Simulation summary

C40 titanium disilicide was studied in r2SCAN meta-GGA, where its formation enthalpy equals -0.50 eV/atom. Measurements on TiSi2 (Fddd) find a formation enthalpy of -170.9 kJ/mol, or -0.5904 eV/atom (powder, high-temperature calorimetry).

cubic HfTlAg₃S₄ [P4̄3m] was studied in BLYP, where its atomic volume equals 30.7 Å3/atom.

Within HSE06 hybrid DFT, tetragonal ordered CsBaP₀.₅As₀.₅ [P4mm] is found to have a B0 of 16 GPa.

triclinic RbCsSb₂O₅ [P1] (cell parameters taken from CsRbBi₂O₅) was studied in DFT (PBEsol) (remark: doubtful), where its harmonic average of the effective mass of holes over crystal directions equals 3.433 m_e.

Within DFT (PBEsol), a sheet of ZrSnSe4 (-1% biaxial strain in its plane) is found to have a work function φ of 5.80 eV.

Within GW (G0W0@r2SCAN), trigonal germanium carbide [P3m1] (under 2 GPa) is found to have a calculated Eg^dir of 4.212 eV.

tetragonal Al₃Ru₂ [I4/mmm] (uniaxial strain ∥ [100]: -1.5%) was studied in WC, where its calculated band-gap energy equals 0.00 eV.

Within r2SCAN+D3(BJ), 1T''-vanadium ditelluride (+1% (010) biaxial strain) is found to have a near-Fermi-level density of states (DOS, window half-width ≈ 0.2 eV) of 0.530 states/eV per atom, an energy difference ΔE with respect to the unstrained lattice of 1.255 meV per atom and an average in-plane normal stress (+ tensile, − compressive) of 0.832 GPa.

Within DFT (PBEsol), Sr2Ba2SiGe [Imma] is found to have a calculated density of 4.308 g/cc, an average distance from each atom to its closest neighbor of 3.141 angstrom, a cell length a of 7.120 angstrom, a b of 7.122 angstrom, a c-axis lattice parameter of 16.74 angstrom and a mean Ba-site bond distance (CN = 4) of 3.299 angstrom.

rhombohedral YScAsSb [R3m] was studied in r2SCAN meta-GGA, where its atomic volume equals 25.0 Å3/atom.

Hf3S4SeTe [P3m1] was studied in rev-vdW-DF2, where its near-Fermi-level density of states (DOS, window half-width ≈ 0.2 eV) equals 0.216 states/eV per atom.

Within DFT-LDA, orthorhombic RuUB₄ [Cmmm] (uniaxial strain ∥ [001]: +2%) is found to have a calculated band-gap energy of 0.00 eV.

Within PET-OMat-S (machine-learned potential), orthorhombic AlFeSi₂ [Cmcm] (remark: without LO-TO splitting) is found to have a highest optical phonon frequency at Γ of 382 1/cm.

Within HLE17, rhombohedral TcCaF₆ [R3̄] (-3% (0001) biaxial strain) (remark: doubtful: the average over energy may be far from the value at the Fermi level itself, and can even change the other way) is found to have a near-Fermi-level density of states (DOS, window half-width ≈ 0.2 eV) of 2.002 states/eV per atom.

TaV3Ni4 [Pmm2] was studied in r2SCAN meta-GGA, where its near-Fermi-level density of states (DOS, window half-width ≈ 0.2 eV) equals 0.712 states/eV per atom.

Within SevenNet-0 (machine-learned potential), trigonal TiTlLiF₆ [P312] (remark: without LO-TO splitting) is found to have a highest optical phonon frequency at Γ of 549 1/cm.